## K5AgBi2 (#166)
r2SCAN+rVV10 results
calculated band gap: 0.71 eV

## CsSr(N3)Cl2 (Pm)
HSE results
calculated band gap: 5.50 eV

## SrMg2Bi2 (#164)
HSE results
calculated band gap: 1.13 eV

## RbAgCrO4 (#156)
HSE results
calculated band gap: 3.33 eV

## ZnSb2 (P42/mnm)
HSE results
calculated band gap: 0.55 eV

## Na9H4F5 (#71)
HSE06+D3 results
calculated band gap: 5.53 eV

## CsRbPd2Te4 (C2221)
r²SCAN results
calculated band gap: 0.82 eV

## orthorhombic PdS2
HSE results
calculated band gap: 0.86 eV
experiment: band gap 0.8 eV (powder, upper end of quoted experimental range 0.7-0.8 eV)